First-principles data

orthorhombic antimony selenide (Sb2Se3) [Pnma], two-dimensional crystal, 1L nanosheet | PBE+D3(BJ) | energy of formation: -0.13 eV per atom
trigonal Mg3SSe2 [P-3m1], (10-10) facet, 13.1-Å-thick slab | HSE06@PBE | ionization potential: 5.09 eV
Co2NiSi6 [P-3m1], (10-10) surface, 6.5 Å film | GGA-PBEsol | work function: 4.91 eV
orthorhombic Al4GaN5 [Imm2] | PBE0 | theoretical widest gap near the Fermi level: 5.124 eV | theoretical gap between filled and empty levels: 5.124 eV
cubic tin disulfide (SnS2) [Fd-3m], (001) facet, 10.4-Å-thick slab | GGA-PBE | theoretical band gap: 0.93 eV [expt.: SnS2 (P-3m1): band gap = 2.28 eV (single crystal, p-type, halogen-free vapor transport, 5% excess sulfur)]
cubic nickel(II) sulfide (NiS) [Fm-3m], (001) facet, 11.6-Å-thick slab | GGA-PBE | surface energy: 0.46 J/m²
Ni2Al5 [R-3m], Ge substituting for Al (site 2 of 3), 1 in 20 | GGA-PBE (remark: doubtful: it includes the strain energy of another functional's geometry) | substitution energy: 0.37 eV
rhombohedral BaHgO2 [R-3m] | SevenNet-l3i5 (machine-learned potential) | volume: 25.2 Å³ per atom [expt.: BaHgO2 (P6322): volume = 20.59 Å³/atom (diffraction)]
tetragonal O8TiZr3 [I-42m], Zr_i⁰ center, 24-atom cell, μ_i = μ_i(pure element) | optB88-vdW (remark: doubtful: it includes the strain energy of another functional's geometry) | defect formation energy: 2.43 eV
rhombohedral CNTi2 [R-3m], Va_N⁰ center, supercell of 28 atoms | rSCAN | density of states within about 0.4 eV of the Fermi level: 0.291 states/eV per atom
6H-CdI2 [P-3m1], sheet, 2 layers | r2SCAN+D3(BJ) | ionization potential: 6.59 eV
cubic CaO6SrTi2 [Fm-3m] | r2SCAN0 | theoretical band gap: 4.49 eV
tetragonal lanthanum copper oxytelluride (LaCuOTe) [P4/nmm], (100) facet, 6.3-Å-thick slab | PET-OMAD-S (machine-learned potential) | surface energy: 0.56 J/m²
trigonal CGa2O [P3m1] | GGA-PBE | density of states within about 0.4 eV of the Fermi level: 0.105 states/eV per atom
tetragonal Ge2SiSn [P-4m2], Ge_Sn⁰ center, supercell of 32 atoms | BLYP | theoretical gap between filled and empty levels: 0.000 eV
monoclinic As4Ga5Sb [Cm], (010) facet, 4.1-Å-thick slab | GGA-PBEsol | surface energy: 0.52 J/m²
monoclinic Be2MgPb2S5 [C2/m], (100) facet, 19.3-Å-thick slab | GGA-PBE | mean distance to the nearest neighbour: 2.293 Å | distance between the film's outermost nuclei: 17.86 Å | shortest distance between two atoms: 1.981 Å
hexagonal GeSn [P63/mmc] | PET-OMAD-S (machine-learned potential) | energy of formation: 0.15 eV per atom
Hf3CN2 [C2/m], neutral C vacancy, 30-atom cell, from the pure elements | r²SCAN | defect formation energy: 2.48 eV
orthorhombic Mo2NbS8W [Pmm2], S_Mo⁰ center (site 1 of 2), supercell of 24 atoms | optB88-vdW | density of states within about 0.4 eV of the Fermi level: 0.382 states/eV per atom
orthorhombic tin monosulfide (SnS) [Pnma], (010) facet, 10.0-Å-thick slab | LDA (remark: doubtful: it includes the strain energy of another functional's geometry) | surface energy: 0.56 J/m²
tetragonal AsCu2 [P4/nmm], (001) facet, 11.9-Å-thick slab | PET-OMat-S (machine-learned potential) | surface energy: 0.63 J/m²
InGa2AlAs4 [R3m], (11-20) surface, 10.3 Å film | GGA-PBE | surface energy: 0.52 J/m²
hexagonal GePd2 [P-62m] | MS2 | density of states within about 0.4 eV of the Fermi level: 0.215 states/eV per atom
GeSiN2O [P21], S substituting for N (next to 2 Ge and 1 Si), 12.5% S | GGA-PBEsol | theoretical widest gap near the Fermi level: 1.726 eV | theoretical gap between filled and empty levels: 0.303 eV
trigonal B3P2Sb [P3m1], (11-20) facet, 6.8-Å-thick slab | LDA (remark: doubtful: it includes the strain energy of another functional's geometry) | surface energy: 1.61 J/m²
B20 nickel monosilicide, (001) facet, 8.9-Å-thick slab | WC (remark: doubtful: it includes the strain energy of another functional's geometry) | surface energy: 1.20 J/m²
ZrTiSi4 [P2/c], neutral Si vacancy (next to 5 Si, 1 Ti and 4 Zr), 36-atom cell | GGA-PBEsol | density of states within about 0.4 eV of the Fermi level: 0.437 states/eV per atom
r-boron nitride [R3m], two-dimensional crystal, 1L nanosheet | LDA | electron affinity: 1.72 eV [expt.: BN (cubic, F-43m): electron affinity = -0.3 eV]
trigonal AsCd2I [P3m1] | PBE+D3(BJ) (remark: without LO-TO splitting) | top optical phonon: 207 cm⁻¹
Al6P3As2Sb [C2], (100) surface, 12.0 Å film | SevenNet-0 (machine-learned potential) | surface energy: 0.71 J/m²
Ruddlesden–Popper Li2Nb2O7Sr [Cmcm], N_O center (site 1 of 4), 1-in-14 replacement | GGA-PBEsol | theoretical widest gap near the Fermi level: 0.629 eV | theoretical gap between filled and empty levels: 0.000 eV